Calculated properties

MgCu2 (Fd-3m) / BEEF-vdW / G_iso 34.4 GPa / polycrystalline elastic modulus E 90.7 GPa / polycrystalline Poisson's ratio ν 0.318 / C11 117 GPa / C12 66.2 GPa / C13 66.2 GPa [experiment: shear modulus 36 GPa (Voigt average from measured stiffnesses), C11 125 GPa, C12 71.7 GPa]
α-GeTe / vdW-DF2 / G_iso 11.7 GPa / polycrystalline elastic modulus E 29.7 GPa / polycrystalline Poisson's ratio ν 0.265 / C11 56.8 GPa / C12 16.4 GPa / C13 13.7 GPa [experiment: shear modulus 23.4 GPa (ultrasonic pulse-echo time of flight), Young's modulus 50.9 GPa (resonant ultrasound spectroscopy at room temperature), Poisson's ratio 0.27 (resonant ultrasound spectroscopy at room temperature)]